At the r²SCAN level, Ba₂CaPt₂ [Immm] shows a V/N of 31.0 Å³/atom.
According to r²SCAN, Nb₅Si₃P [P6₃/mcm] has a V/N of 15.6 Å³/atom.
According to r2SCAN+rVV10, C₁₉H₁₂F₄I₂O₂S [P1̄] has a V/N of 12.1 Å³/atom.
At the r2SCAN+rVV10 level, NaPuCl4 [P4/mmm] shows a V/N of 24.9 Å³/atom.
At the r2SCAN+U+rVV10 level, Cs₄VCl₆ [P4/mnc] shows a V/N of 35.3 Å³/atom.
According to r²SCAN, Sr₂Cu₄AgSb₃ [P4̄m2] has a V/N of 21.6 Å³/atom.
At the r²SCAN level, Ti₃NbPd [C2/m] shows a V/N of 16.6 Å³/atom.
At the r²SCAN level, Ti2Ta2VB6 [Cmmm] shows a V/N of 10.0 Å³/atom.
At the r²SCAN level, Sc3HfAg2 [P4/mmm] shows a V/N of 21.0 Å³/atom.
At the r2SCAN+U+rVV10 level, CuAl2Cl8 [P21/c] shows a V/N of 25.3 Å³/atom. Experimentally, it has a volume of 27.25 Å³/atom (diffraction).
According to r²SCAN, MgZnPbAs₂ [P3m1] has a V/N of 23.3 Å³/atom.
According to r²SCAN, TlBa₂YF₈ [I4̄m2] has a V/N of 18.0 Å³/atom.
According to r²SCAN, La₆PdIn₂ [P6̄2m] has a V/N of 32.5 Å³/atom.
At the r²SCAN level, HfBi [P2₁3] shows a V/N of 23.9 Å³/atom.
At the r²SCAN level, AgZnF₅ [C2/c] shows a V/N of 14.4 Å³/atom.
At the r²SCAN level, Co₂PdSi₂ [P4/mbm] shows a V/N of 11.6 Å³/atom.